First-principles data

PBEsol gives V2MoCr (F-43m) (-1.5% biaxial strain in the (001) plane) a lowest q = 0 optical phonon frequency ν_opt (minus sign if imaginary) of 245.9 1/cm.
MACE-MPA-0 (machine-learned potential) predicts that Hf3AuAl3Si2 (P-62m) has a bulk modulus B of 158 GPa.
PBEsol gives MoN (P63/mmc) an atomic volume of 9.8 Å³/atom. When MoN (P63mc) is measured, the volume is 10.01 Å³/atom (diffraction).
AM05 gives ZrHgSe2 (R-3m) a heat of formation of -0.96 eV atom⁻¹.
SevenNet-l3i5 (machine-learned potential) predicts that HfAuLi2 (F-43m) has a lowest q = 0 optical phonon frequency ν_opt (minus sign if imaginary) of 98.51 1/cm.
HSE06 gives RbLi2Sb (Amm2) a heat of formation of -0.61 eV atom⁻¹.
HSE06 gives CoAuIn3 (P3m1) (at 6 GPa) a calculated E_g of 0.00 eV.
PBEsol predicts that Mg6CdO7 (I4/mmm) has an elastic constant C13 of 95.87 GPa, an elastic constant C33 of 261.2 GPa, an elastic constant C44 of 108.4 GPa, a ν_VRH of 0.236, a longitudinal sound velocity v_l (polycrystalline) of 8.120 km s⁻¹ and a transverse acoustic velocity v_T in polycrystalline form of 4.774 km s⁻¹.
PET-MAD-S 1.6 (machine-learned potential) predicts that ordered Cd0.25Zn0.75Se0.75Te0.25 (R3m) has a bulk modulus B of 53 GPa.
mBEEF gives Ag8Al (I4/mmm) (+1.5% biaxial strain in the (110) plane) a density of electronic states g(E) within roughly 0.2 eV on either side of the Fermi level of 0.271 states/eV per atom.
r2SCAN predicts that Sc9Ni2Pd (Immm) has a mean nearest-neighbour (NN) distance of palladium for a coordination number of 8 of 2.831 Å.
PBEsol predicts that Cu3Au-type PtCu3 (at 3 GPa) has a lowest q = 0 optical phonon frequency ν_opt (minus sign if imaginary) of 147.5 1/cm.
HSE06 predicts that Y2Sc2GaN5 (Immm) has a calculated E_g of 1.53 eV.
MACE-MPA-0 (machine-learned potential) gives Ti2WNi (Fm-3m) (+0.5% uniaxial strain along [001]) an atomic volume of 14.7 Å³/atom.
HISS gives hexagonal close-packed aluminium (+1.6% uniaxial strain along [0001]) (remark: doubtful: the k-mesh, or the interpolation on it, may be too coarse) a density of electronic states g(E) within roughly 0.2 eV on either side of the Fermi level of 0.362 states/eV per atom.
rVV10 predicts that N (elemental nitrogen) (C2/c) (at 4 GPa) has a longest N–neighbour distance in the first coordination sphere of 1.103 Å and a volume strain ε_V of -28.24 %.
r2SCAN predicts that Li3MoSe3F3 (R3) has an atomic volume of 16.8 Å³/atom.
r2SCAN+D3(BJ) predicts that As5P3 (P3m1) (+1% uniaxial strain along [11-20]) has a calculated E_g of 0.00 eV.
LDA gives InTaO4 (indium orthotantalate) (Cmmm) (+2% uniaxial strain along [100]) a calculated E_g of 2.40 eV.
r2SCAN+D4 gives LiSr2AuO4 (P4/mmm) a static dielectric constant of 12.6.
HSE06 gives Ge2SnS2Te (P3m1) a calculated E_g of 0.57 eV.
r2SCAN predicts that Sb2SSe2 (Pnnm) has a heat of formation of -0.21 eV atom⁻¹.
PBEsol gives Rb2K2BeP2 (R-3m) a m_e* of 0.29 m_e.
SG4 gives Mn2FeNi (Pmm2) (at 4 GPa) a lowest q = 0 optical phonon frequency ν_opt (minus sign if imaginary) of 150.6 1/cm.
PBEsol+DMFT predicts that CrIr (P4/mmm) has a calculated E_g of 0.00 eV.
OFR2 predicts that LuNiZn4 (P-6m2) has an atomic volume of 15.1 Å³/atom.
SevenNet-0 (machine-learned potential) gives Sr2CaPt3Si6 (C2/m) a lowest q = 0 optical phonon frequency ν_opt (minus sign if imaginary) of 40.30 1/cm.
SOGGA11 predicts that Bi2O2S (bismuth oxysulphide) (P-3m1) (-1% biaxial strain in the (0001) plane) has an atomic volume of 18.1 Å³/atom.
PET-OMAD-S+D3(BJ) (machine-learned potential) predicts that ordered MgSe0.625S0.375 (I4/mmm) has an isotropic average of the lattice thermal conductivity tensor at room temperature of 8.674 W/m-K, a lattice thermal conductivity κ_⊥ (normal to c) at room temperature of 8.371 W/m-K, a lattice contribution to the c-axis thermal conductivity at room temperature of 9.278 W/m-K and a lattice thermal conductivity (κ_xx + κ_yy + κ_zz)/3 at room temperature with one isotope per element of 8.884 W/m-K.
rev-vdW-DF2 predicts that HfZr2TaN4 (P3m1) has an atomic volume of 11.5 Å³/atom.
PBEsol gives CuGeP2 (I-42d) (+2% biaxial strain in the (001) plane) a lowest q = 0 optical phonon frequency ν_opt (minus sign if imaginary) of 97.26 1/cm.
r2SCAN-L gives ordered ZnS0.5Te0.5 (R3m) (+3% biaxial strain in the (10-10) plane) a calculated min. direct gap of 0.329 eV.